Benchmark for cubic Fe3O4

### Highest zone-center phonon (calculated without LO-TO splitting)
| source | value | notes |
|---|---|---|
| AM05 | 616 cm⁻¹ | calculated |
| LAK | 657 cm⁻¹ | calculated |
| r²SCAN+D4 | 650 cm⁻¹ | calculated |
| DFT (PBE) | 599 cm⁻¹ | calculated |
| CHGNet 0.3.0 (machine-learned potential) | 707.4 cm⁻¹ | calculated |
| DFT-LDA | 641 cm⁻¹ | calculated |
| PBEsol, harmonic, on the crystal relaxed again in that | 625 cm⁻¹ | calculated |
| r²SCAN+rVV10 | 669 cm⁻¹ | calculated |
| PBE+U | 632 cm⁻¹ | calculated |
| DFT (PBEsol) | 624 cm⁻¹ | calculated |
| rVV10 | 599 cm⁻¹ | calculated |
| rev-vdW-DF2 | 613 cm⁻¹ | calculated |
| BLYP | 577 cm⁻¹ | calculated |
| r2SCAN meta-GGA | 618.7 cm⁻¹ | calculated |
| lab | 670 cm⁻¹ | cubic spinel (above Verwey transition), single crystal, 150 K, polarized Raman scattering |
| lab | 667 cm⁻¹ | magnetite (inverse spinel), micro-Raman |

### Debye temperature
| source | value | notes |
|---|---|---|
| AM05 | 502 K | calculated |
| DFT (PBE) | 494 K | calculated |
| DFT-LDA | 482 K | calculated |
| revPBE | 482 K | calculated |
| vdW-DF2 | 482 K | calculated |
| BEEF-vdW | 485 K | calculated |
| RPBE | 477 K | calculated |
| BLYP | 502 K | calculated |
| rVV10 | 489 K | calculated |
| DFT (PBEsol) | 497 K | calculated |
| lab | 334 K | 300 to 800 K, effective value for Fe on tetrahedral A site only, from recoil-free fraction, Mössbauer line areas |
| lab | 314 K | 300 to 800 K, effective value for Fe on octahedral B site only, from recoil-free fraction, Mössbauer line areas |

### C12
| source | value | notes |
|---|---|---|
| DFT (PBE) | 139 GPa | calculated |
| revPBE | 130 GPa | calculated |
| vdW-DF2 | 126 GPa | calculated |
| BLYP | 129 GPa | calculated |
| DFT-LDA | 131 GPa | calculated |
| RPBE | 128 GPa | calculated |
| DFT (PBEsol) | 151 GPa | calculated |
| BEEF-vdW | 132 GPa | calculated |
| AM05 | 145 GPa | calculated |
| rVV10 | 140 GPa | calculated |
| lab | 148.3 GPa | single crystal, gigahertz ultrasonic interferometry |
| lab | 104 GPa | magnetite, spinel, single crystal, 298 K |
| lab | 106 GPa | magnetite, single crystal, 298 K |

### Poisson's ratio
| source | value | notes |
|---|---|---|
| rVV10 | 0.359 | calculated |
| DFT-LDA | 0.348 | calculated |
| BLYP | 0.342 | calculated |
| AM05 | 0.355 | calculated |
| revPBE | 0.354 | calculated |
| BEEF-vdW | 0.354 | calculated |
| vdW-DF2 | 0.35 | calculated |
| DFT (PBE) | 0.355 | calculated |
| RPBE | 0.354 | calculated |
| DFT (PBEsol) | 0.362 | calculated |
| lab | 0.26 | magnetite |
| lab | 0.263 | cubic, 293 K, polycrystal average from single-crystal data |
| lab | 0.27 | - |

### Lattice constant a
| source | value | notes |
|---|---|---|
| DFT (PBE) | 8.391 Å | calculated |
| RPBE | 8.482 Å | calculated |
| vdW-DF2 | 8.542 Å | calculated |
| vdW-DF-cx | 8.294 Å | calculated |
| BEEF-vdW | 8.451 Å | calculated |
| r2SCAN meta-GGA | 8.354 Å | calculated |
| r²SCAN+D4 | 8.392 Å | calculated |
| DFT-LDA | 8.114 Å | calculated |
| HSE06 hybrid DFT | 8.414 Å | calculated |
| PBE0 | 8.413 Å | calculated |
| rev-vdW-DF2 | 8.33 Å | calculated |
| BLYP | 8.479 Å | calculated |
| DFT (PBEsol) | 8.267 Å | calculated |
| B3LYP | 8.477 Å | calculated |
| lab | 8.394 Å | spinel |
| lab | 8.39 Å | spinel, 293 K |
| lab | 8.378 Å | diffraction |
| lab | 8.396 Å | spinel, powder, crystallite size 95 nm, X-ray diffraction |

### Transverse speed of sound
| source | value | notes |
|---|---|---|
| AM05 | 3.24 km/s | calculated |
| DFT (PBE) | 3.23 km/s | calculated |
| vdW-DF2 | 3.22 km/s | calculated |
| rVV10 | 3.21 km/s | calculated |
| revPBE | 3.19 km/s | calculated |
| BLYP | 3.34 km/s | calculated |
| DFT (PBEsol) | 3.2 km/s | calculated |
| DFT-LDA | 3.06 km/s | calculated |
| RPBE | 3.16 km/s | calculated |
| BEEF-vdW | 3.2 km/s | calculated |
| lab | 3407 m/s, or 3.407 km/s | magnetite, inverse spinel, single crystal, isotropic average from single-crystal constants, GHz ultrasonic interferometry |